Calculated properties

Within PBEsol, at 300 K with vibrations, Ga3Si5P2 in Pmm2 is found to have a V(300 K) from PBEsol including phonons of 20.52 A^3/atom.

Within PBEsol, at 300 K with vibrations, Fe4GaB4 in Immm is found to have a V(300 K) from PBEsol including phonons of 8.49 A^3/atom.

Within PBEsol, at 300 K with vibrations, anti-Th3P4-type La4Bi3 is found to have a V(300 K) from PBEsol including phonons of 33.28 A^3/atom.

CsCl-type MgRh was studied in PBEsol, at 300 K with vibrations, where its V(300 K) from PBEsol including phonons equals 14.84 A^3/atom. Measurements on MgRh (Pm-3m) find a volume of 14.88 Å³/atom (diffraction).

Within PBEsol, at 300 K with vibrations, YRhB4 in Cmmm is found to have a V(300 K) from PBEsol including phonons of 10.09 A^3/atom.

IrSn4 in P3121 was studied in PBEsol, at 300 K with vibrations, where its V(300 K) from PBEsol including phonons equals 23.12 A^3/atom. As measured, IrSn4 (I41/acd) has a volume of 22.66 Å³/atom (diffraction).

Within PBEsol, at 300 K with vibrations, tantalum diantimonide in C2/m is found to have a V(300 K) from PBEsol including phonons of 22.28 A^3/atom.

NdRe2Si2 in Imma was studied in PBEsol, at 300 K with vibrations, where its V(300 K) from PBEsol including phonons equals 17.75 A^3/atom.

Within PBEsol, at 300 K with vibrations, cubic barium disilicide is found to have a V(300 K) from PBEsol including phonons of 24.97 A^3/atom. Experimentally, BaSi2 (P-3m1) has a volume of 25.20 Å³/atom (diffraction).

Within PBEsol, at 300 K with vibrations, TbHg in Pm-3m is found to have a V(300 K) from PBEsol including phonons of 25.01 A^3/atom. Experimentally, it has a volume of 24.88 Å³/atom (diffraction).

Within PBEsol, at 300 K with vibrations, B1 neodymium phosphide is found to have a V(300 K) from PBEsol including phonons of 24.86 A^3/atom. Measurements on NdP (Fm-3m) find a volume of 24.72 Å³/atom (diffraction).

Within PBEsol, at 300 K with vibrations, Ca2Pt3Si5 in Ibam is found to have a V(300 K) from PBEsol including phonons of 17.17 A^3/atom.